First-principles data

Compound, Space group, Case, Functional, Remark, Result, measured
Cu2B2TeSe3, C2, -, derived from DFT (r2SCAN), -, band gap of the r2SCAN run from which G0W0 starts 1.43 eV, -
Sr₂Nb₅O₉, P4/mmm, -, DFT (PBEsol), -, volume 13 Å³/atom, "volume = 12.91 Å³/atom (293 K, diffraction)"
NiGeO₂, C2/m, -, r2SCAN+U, -, formation energy -0.9 eV/atom, -
double perovskite Sr₂ZnMoO₆, I4/m, -, DFT (r2SCAN), -, formation energy -2.6 eV/atom, -
eta-TiNi₃, P6₃/mmc, -, DFT (r2SCAN), -, volume 11 Å³/atom, volume = 11.67 Å³/atom (diffraction)
Na3Ca4(PO4)3(TeO3), P63, -, DFT (r2SCAN), -, density 3.34 g/cm³; energy above competing phases -3 meV/atom; cohesive energy 5.30 eV/atom, -
AgAlTeSe (101), I2₁2₁2₁, -, DFT (r2SCAN), -, surface energy 0.4 J/m2, -
ScAsTe, Pnma, -, hybrid DFT (HSE06), -, theoretical band gap 0.5 eV, -
PbTi₃O₇, P2₁/m, -, r2SCAN+rVV10, -, formation energy -3.0 eV/atom, -
Hf₆FeGa₂, P6̄2m, -, DFT (r2SCAN), -, shear modulus 58 GPa; Young's modulus 150 GPa, -
perovskite gadolinium scandium oxide, -, -, DFT (r2SCAN), -, density 6.64 g/cm³; energy above competing phases -6 meV/atom; cohesive energy 7.11 eV/atom, "density = 6.638 g/cm³ (perovskite, from unit-cell volume)"
CaZn, Cmcm, -, DFT (r2SCAN), -, formation energy -0.2 eV/atom, -
Fe₃Co₄Ge (112), P4/mmm, -, DFT (r2SCAN), -, surface energy 2.3 J/m2, -
Ba₂Ca(PO₄)₂, C2/m, -, DFT (r2SCAN), -, density 3.76 g/cm³; energy above competing phases 60 meV/atom; cohesive energy 5.83 eV/atom, -
cryolite-type Na₃ScCl₆ (001), -, -, DFT (r2SCAN), -, surface energy 0.2 J/m2, -
Ti₄Ta₂C₅, C2/m, -, DFT (r2SCAN), -, shear modulus 170 GPa; Young's modulus 410 GPa, -
Fe₆Ge₂Si, P6̄2m, -, DFT (r2SCAN), -, density 7.72 g/cm³; energy above competing phases 53 meV/atom; cohesive energy 4.57 eV/atom; states at Fermi level 0.33 per eV per atom, -
InVO₂, C2/m, -, r2SCAN+U, -, density 6.32 g/cm³; energy above competing phases 47 meV/atom; states at Fermi level 0.05 per eV per atom, -
FeCoB2, Pmc21, -, "PBEsol+DMFT at 600 K with a fixed double counting, paramagnetic", -, "paramagnet's gap by DMFT 0.0 eV; mass enhancement by DMFT 1.93; electronic heat capacity coefficient γ by DMFT, per formula unit 20.7 mJ/(mol K²); largest instantaneous local moment along one axis by DMFT 1.84 μB; paramagnet's largest lasting local moment along one axis by DMFT 0.74 μB", -
Co₃Ga₂Ge₂, Immm, -, DFT (r2SCAN), -, largest atomic moment 0.81 μB; magnetisation 0.19 T; size of the spin polarisation at Fermi level 4 %; lead of parallel spins over the best other order 13 meV per magnetic atom, -
2H-stannic sulfide, P3̄m1, -, AFQMC on cohesion (with the RPA's size correction), -, cohesive energy by AFQMC 3.652 eV per atom; share of the cohesive energy that comes from correlation 52 %, cohesive energy = 3.49 eV per atom (heats of formation)
Ni₇Ge₄ (141), Imm2, without spin polarization, DFT (r2SCAN), -, surface energy 1.6 J/m2, -
RbCaPO₄ (001), P2₁/m, -, DFT (r2SCAN), -, surface energy 0.2 J/m2, -
monoclinic zirconium oxide (111̄), -, -, DFT (r2SCAN), -, surface energy 1.2 J/m2, "ZrO2 (monoclinic, P21/c): mean surface energy = 2.9 J/m² (surface enthalpy, hydrated surface, averaged over facets, calorimetry on nanoparticles)"
Y₂Hf₂N₃ (201̄), C2/m, -, DFT (r2SCAN), -, surface energy 1.9 J/m2, -
scheelite-type potassium tetraoxoruthenate(VII), -, -, DFT (r2SCAN), -, volume 17 Å³/atom, volume = 17.03 Å³/atom (diffraction)
NbFeB, P6̄2m, -, DFT (r2SCAN), -, density 7.95 g/cm³; energy above competing phases 60 meV/atom; cohesive energy 6.25 eV/atom; states at Fermi level 0.40 per eV per atom, -
chalcopyrite magnesium germanium diphosphide (102), -, -, DFT (r2SCAN), -, surface energy 0.8 J/m2, -
GeIrO4, Cmmm, -, DFT (r2SCAN), -, shear modulus 115 GPa; Young's modulus 303 GPa, -
K2V3Te6, C2/m, -, r2SCAN+rVV10, the magnetic order is undecided, largest atomic moment 2.01 μB; magnetisation 0.19 T; size of the spin polarisation at Fermi level 69 %; lead of parallel spins over the best other order 1 meV per magnetic atom, -
MnNiSi (210), Pnma, -, DFT (r2SCAN), -, work function 4.9 eV, -
sodium pentafluorotellurate(IV), Pbcm, -, hybrid DFT (HSE06), -, theoretical least direct gap 6.99 eV, -